DFT results

Formula  Space group  System  lab value  Theory  Remark  Cell volume per atom [Å3/atom]
BiPTe2I2  Pm  -  -  r2SCAN+D3(BJ)  -  35.2
xenotime-type ScPO4  -  -  volume 10.43 Å³/atom (diffraction)  PET-OMAD-S (machine-learned potential)  -  10.5
MgSnO3  P21/m  -  -  BEEF-vdW  -  13.7
Ba4ZnCd  P2/m  -  -  r2SCAN+D3(BJ)  -  44.2
Co2NbV  P4/mmm  -  -  PBEsol  -  12.4
Pb2SiGe3  Cm  external pressure of 4 GPa  -  r2SCAN  -  26.0
rhombohedral PrNiO3  -  -  PrNiO3 (Pnma): volume 11.12 Å³/atom (diffraction)  PET-OMat-S (machine-learned potential)  -  11.5
La2Ga2AlAs5  I-4m2  -  -  LDA  -  27.8
Nb3IrNi2  P4/mmm  -  -  vdW-DF2  -  16.0
YZr2Ni  P4mm  -  -  PBEsol  -  20.8
CuSc2O  R3m  -3% biaxial strain in the (0001) plane  -  PBEsol  -  13.7
Sc3LiAl2  P4/mmm  -  -  LDA  -  18.7
TiAg3  P63/mmc  +1% biaxial strain in the (0001) plane  -  r2SCAN  doubtful  17.5
Ta9Sn2Pb  C2/m  under biaxial strain of -2.4% in the (100) plane  -  r2SCAN  -  18.5
BaMgO2  P4/nmm  -  -  LDA  -  14.6
Ta2Nb7  C2/m  under biaxial strain of +1% in the (100) plane  -  HSE06  -  18.0